Calculated properties

r2SCAN predicts that tetragonal FePt₉Ga₂ [P4/mmm] has a shear modulus of elasticity of 85.1 GPa, a Young modulus of 229 GPa, a Poisson's coefficient ν of 0.34, a density of 18.2 g/cm³, a bulk modulus of 243 GPa and a universal anisotropy index A^U of 0.23. r2SCAN gives orthorhombic Pd₄GeAs [Pnma] a computed band gap Eg of 0.00 eV. r2SCAN+rVV10 shifted to the HSE06 gap gives rhombohedral Pb₃CdSe₄ [R3̄m] a RI (long-wavelength limit) of 3.84, an optical dielectric constant of 14.8, a n(589 nm) of 5.34, an optical anisotropy Δn in the long-wavelength limit of 0.122, a double refraction for 589 nm light of 0.133 and a direct-transition absorption onset at α = 1 × 10⁴ cm⁻¹ of 1.57 eV. r2SCAN+rVV10 gives orthorhombic C₃H₆MnN₄O₄ [Pca2₁] a number of electrons in occupied 2p states per N atom of 3.1, a DOS-weighted average of E − E_VBM over occupied N 2p states of -5.14 eV, a number of electrons in occupied 1s states per H atom of 0.5 and a DOS-weighted average of E − E_VBM over occupied H 1s states of -7.70 eV. r2SCAN gives orthorhombic Ge₂SiS₆ [Ibam] a density of 2.80 g/cm³. r2SCAN gives Ba2Pd3Sn [R-3m] a Vzz at the Ba nucleus of 6.90 ×10²¹ V/m², an EFG asymmetry parameter η at the Ba site of 0.00, a modulus of the barium nuclear quadrupole coupling e²Qq/h of 39.4 MHz, a highest zero-field quadrupole resonance frequency of the Ba nuclei of 19.7 MHz, a Vzz at the Pd nucleus of -7.78 ×10²¹ V/m² and an EFG asymmetry parameter η at the Pd site of 0.34. r2SCAN predicts that Ba2GeSi [Amm2] has a R(450 nm) of 44 %, a R(550 nm) of 42 %, a R(633 nm) of 38 % and a R(650 nm) of 37 %. r2SCAN predicts that trigonal AgTe₂O₆ [P3̄1m] has a R(450 nm) of 16 %, a R(550 nm) of 10 %, a R(633 nm) of 12 % and a R(650 nm) of 12 %. r2SCAN gives tetragonal Sr₂Pd₃Ga₄Si [P4̄m2] a number of electrons in occupied 4d states per Pd atom of 9.4, a barycentre of the filled part of the Pd 4d band referenced to the Fermi energy of -3.39 eV, a number of electrons in occupied 4s states per Ga atom of 1.3, a barycentre of the filled part of the Ga 4s band referenced to the Fermi energy of -6.41 eV, a number of electrons in occupied 4p states per Ga atom of 2.3 and a barycentre of the filled part of the Ga 4p band referenced to the Fermi energy of -2.92 eV. r2SCAN+rVV10 gives Rb2ZnBr4 [P21/c] an avg. Bader vol. (Rb) of 29.2 Å³, an avg. Bader vol. (Zn) of 13.4 Å³ and an avg. Bader vol. (Br) of 41.4 Å³. Measurements on LaRhSi3 (I4mm) find a Debye temperature of 357 K (BaNiSn3-type tetragonal, ceramic, calorimetric, specific heat). r2SCAN predicts that tetragonal LaRhSi₃ [I4mm] (remark: metallic, and in good metals electrons carry most of the heat) has a κel at 300 K from the Wiedemann–Franz relation of 25 W/m·K, a K/μ of 1.85, a speed of longitudinal sound waves of 5.90 km/s, a shear wave velocity of 3.31 km/s, a mean acoustic wave velocity of 3.68 km/s, a Debye temperature of 418 K and a minimum lattice thermal conductivity κ_min of 1.0 W/m·K. r2SCAN+rVV10 gives SrYCuTe3 [P21/m] a valence-band separation Ev1 − Ev2 of 0.14 eV.